| crystal | space group | theory | atomic volume [Å³/atom] | experiment |
|---|---|---|---|---|
| Si2N3H | Cmc2_1, #36 | r2SCAN+rVV10 | 10 | - |
| CsLi3Pt6 | P6/m | r²SCAN | 19 | - |
| Be2La2SiO7 | P-42_1m, #113 | r²SCAN | 12 | - |
| BaBe2Se3 | Cmcm | r2SCAN+rVV10 | 23 | - |
| AlInI4 | C2/m, #12 | HSE06+D3 | 35 | - |
| Re2CdSr4O12 | R-3, #148 | r²SCAN | 13 | - |
| AuPdBa | P6_3/mmc, #194 | r2SCAN+rVV10 | 27 | - |
| Nb2KS4 | P-6m2, #187 | r²SCAN | 23 | - |
| V2Mg2O7 | C2/m, #12 | r²SCAN | 12 | V2Mg2O7 (P-1): volume 12.13 Å³/atom (diffraction) |
| PrMg2 | Fd-3m | GGA-PBE | 28 | volume 27.33 Å³/atom (diffraction) |
| Co4SiP | Pmn21 | r²SCAN | 11 | - |
| TlPd6Sr2 | C2/m, #12 | r²SCAN | 20 | - |
| OsRe | Pmma, #51 | GGA-PBE | 15 | - |
| ZrBr4 | Pca2_1, #29 | r2SCAN+rVV10 | 32 | - |
| SnS2 | P6_3/mmc, #194 | r2SCAN+rVV10 | 26 | - |
| LiTe2O4Cl | P4/mmm, #123 | r2SCAN+rVV10 | 14 | - |
| RbMoO6As | Fddd, #70 | r²SCAN | 16 | - |
| Cu2LaGe2 | I4/mmm, #139 | r²SCAN | 18 | - |
| PbGe(BO3)2 | R-3 | r²SCAN | 11 | - |
| CaKI3 | Cmcm, #63 | r2SCAN+rVV10 | 39 | - |
| Be71Au | P-62m, #189 | r²SCAN | 8 | - |
| Rh2LaBaSi2 | P4mm, #99 | r2SCAN+rVV10 | 25 | - |
| ZrHfGe2 | P2_1/c, #14 | r²SCAN | 18 | - |
| PtAc3Ge2 | Pnma, #62 | r²SCAN | 30 | - |
| TaRhMg2O6 | R3, #146 | r²SCAN | 11 | - |
| Ga2Hg5Te8 | P-4m2, #115 | GGA-PBE | 36 | - |
| Ni2ZrY | P2_1/m, #11 | r²SCAN | 18 | - |
| CuCs2SbCl6 | Fm-3m, #225 | r2SCAN+rVV10 | 27 | - |
| Os2YB2 | Fddd, #70 | GGA-PBEsol | 14 | - |
| ZnLiKO2 | I-4m2, #119 | r²SCAN | 13 | - |
| RhLaGe2 | Cmcm, #63 | r²SCAN | 21 | - |
| Pb3As2O8 | R-3m, #166 | r²SCAN | 14 | Pb3As2O8 (P21/c): volume 15.04 Å³/atom (diffraction) |